[DFT-LDA] TiAu₄ (I4/m): unit cell dimension a = 6.418 angstrom, unit-cell edge length c = 3.928 angstrom, density ρ = 17.15 g/cc, average nearest-neighbor distance = 2.771 angstrom, smallest interatomic separation = 2.762 angstrom [observed: a = 6.46, c = 3.976 Å (X-ray diffraction)]